antimony telluride (Sb2Te3) (R-3m), at 1.5 GPa; PBE+D3(BJ); lattice constant a: 4.234 Å; lattice constant c: 29.44 Å; density: 6.825 g/cm³; mean distance to the nearest neighbour: 3.016 Å; shortest distance from Sb to its first shell of neighbours: 2.988 Å; longest distance from Sb to its first shell of neighbours: 3.126 Å [measured: Sb2Te3 (R-3m) at ambient pressure: a = 4.26 Å, density = 6.5 g/cm³ (300 K)]
TaWMo2Se8 (Pmm2), +3% biaxial strain in the (010) plane; PBE+D3(BJ); lattice constant a: 3.418 Å; lattice constant b: 12.49 Å; lattice constant c: 5.926 Å; density: 7.802 g/cm³; mean distance to the nearest neighbour: 2.560 Å; shortest distance from Ta to its first shell of neighbours: 2.584 Å
SmPd2Ga2 (I4/mmm); GGA-PBE; lattice constant a: 4.256 Å; lattice constant c: 10.82 Å; density: 8.519 g/cm³; mean distance to the nearest neighbour: 2.689 Å [measured: a = 4.217, c = 10.414 Å (298 K, diffraction)]
ordered Hf0.25Ti0.75O2 (P2), +3% biaxial strain in the (001) plane; r²SCAN; lattice constant a: 4.780 Å; lattice constant b: 5.733 Å; lattice constant c: 4.857 Å; density: 5.616 g/cm³; mean distance to the nearest neighbour: 1.907 Å; shortest distance from O to its first shell of neighbours: 1.869 Å
orthorhombic perovskite potassium niobate, -0.75% biaxial strain in the (100) plane; GGA-PBEsol; lattice constant a: 3.977 Å; lattice constant b: 5.636 Å; lattice constant c: 5.654 Å; density: 4.718 g/cm³; mean distance to the nearest neighbour: 2.083 Å; shortest distance from O to its first shell of neighbours: 1.894 Å [measured: KNbO3 (perovskite, Amm2): a = 4.007 Å (on the paper's own axes); unstrained KNbO3 (orthorhombic, Amm2): density = 4.621 g/cm³ (single crystal)]
VMnN (I-4m2); GGA-PBE (remark: doubtful); lattice constant a: 3.994 Å; lattice constant c: 7.621 Å; density: 6.549 g/cm³; mean distance to the nearest neighbour: 1.981 Å
HfWVC3 (P3m1); GGA-PBE; lattice constant a: 3.128 Å; lattice constant c: 7.531 Å; density: 11.70 g/cm³; mean distance to the nearest neighbour: 2.171 Å
ordered Hf0.5Zr0.5O2 (Pc), -0.8% uniaxial strain along [001]; GGA-PBEsol; lattice constant a: 5.064 Å; lattice constant b: 5.048 Å; lattice constant c: 5.198 Å; density: 8.341 g/cm³; mean distance to the nearest neighbour: 2.064 Å; shortest distance from O to its first shell of neighbours: 2.033 Å